According to DFT-PBE, chalcopyrite silver aluminum selenide (space group I-42d) (biaxial ε_∥ = -4.5%, (100) plane) has a volume of 24.3 Å³ per atom. Measurements on unstrained AgAlSe2 (I-42d) find a volume of 23.83 Å³/atom (diffraction).
At the DFT-PBE level, rhombohedral LaSc2In2N5 (space group R3m) shows a volume of 13.4 Å³ per atom.
According to DFT (LDA), orthorhombic Fe2CoNiB2 (space group Fmm2) ((001) biaxial strain, ε_∥ = +2.25%, ε_⊥ = 0) has a spin polarisation of the electronic states near the Fermi level of -34.32 %, a largest local spin magnetic moment μ_spin of 1.588 Bohr magnetons and a mean in-plane stress (negative in compression) of 12.03 GPa.
According to PET-OMAD-S (machine-learned potential), MoTi (space group Pm-3m) (on the lattice of NbTi) has a bulk modulus B_0 of 118 GPa.